Crystal & Space group & Case & Method & Remark & Result & observed \\
\hline
TaPd$_3$ & - & thin film exposing the (10$\bar{1}$0) face, ~14 Å slab cut parallel to {10-10} of the hexagonal parent structure, with Ni occupying the outermost Pd sites & HSEsol & - & density of states within about 0.2 eV of the Fermi energy 0.376 states/eV per atom & - \\
fcc Zr & - & - & HISS & - & theoretical band gap 0.0 eV & Zr (P63/mmc): band gap 0 eV (a metal, no gap) \\
MgCdZnSe3 & P3m1 & (11-20) surface, 4.2 Å film & HISS & - & EA 3.2 eV & - \\
VPd3 & Pm-3m & Pt substituting for Pd, 1 in 24 & PBEsol & - & density of states within about 0.4 eV of the Fermi energy 1.001 states/eV per atom; spin polarization near E$_F$ 75.76 %; largest local spin magnetic moment μ$_{spin}$ 1.312 Bohr magnetons & - \\
Zr$_3$Ti$_2$Zn & P4/mmm & - & r²SCAN & - & V/N 20 Å³ per atom & - \\
NiAs-type NiS & - & (10$\bar{1}$0) slab, 8.8-Å-thick slab & LDA & - & surface energy σ 0.9 J/m² & - \\
Si$_3$GeS$_4$Se$_4$ & P1 & - & HSE06+D3 & - & V/N 27 Å³ per atom & - \\
HfGeO$_4$ & C2/c & Ag-for-Hf substitution (AgHf), 1 out of 4 & r²SCAN & - & length of lattice vector a 6.852 Å; lattice parameter b 10.64 Å; c 4.828 Å; average nearest-neighbor distance at the 8-coordinate dopant site 2.300 Å; change in average atomic volume 1.944 % & - \\
La2Sn2O7 & Fd-3m & Pr substituting for La, 1 in 8 & HSE06 & - & theoretical energy separation between the highest filled and lowest empty states 3.472 eV; net spin magnetic moment per cell 2 Bohr magnetons; largest local spin magnetic moment μ$_{spin}$ 1.888 Bohr magnetons & - \\
β-Ti$_3$Au & - & - & HSE12s & - & density of states within about 0.4 eV of the Fermi energy 0.695 states/eV per atom & - \\
YbCeSe$_3$ & Cmcm & (110) slab, 7.6-Å-thick slab & PBEsol & - & average nearest-neighbor distance 2.760 Å; film thickness (nucleus to nucleus) 6.436 Å; minimum interatomic distance 2.728 Å & - \\
In$_2$AlP$_2$As & P3m1 & Ru-for-In substitution (RuIn) (site 1 of 4), 1 out of 16 & PBEsol & doubtful & net spin magnetic moment per cell 0.334 Bohr magnetons; largest local spin magnetic moment μ$_{spin}$ 0.119 Bohr magnetons & - \\
Ba$_4$Ag$_3$Cu & Pmm2 & neutral interstitial C atom (C$_\text{i}$), vs. pure elements, 32 atoms/cell & LDA & doubtful: it includes the strain energy of another functional's geometry & energy of formation 1.7 eV & - \\
RbSr$_2$BiO$_5$ & Immm & - & r2SCAN+D3(BJ) & - & effective mass of electrons 0.58 mₑ & - \\
Rb$_2$YScS$_4$ & P$\bar{3}$m1 & (11$\bar{2}$0) slab, 3.9-Å-thick slab & BEEF-vdW & doubtful: it includes the strain energy of another functional's geometry & surface energy σ 0.4 J/m² & - \\
LaAuSTe & R-3m & sheet, 1 layer & rVV10 & - & density of states within about 0.2 eV of the Fermi energy 0.036 states/eV per atom & - \\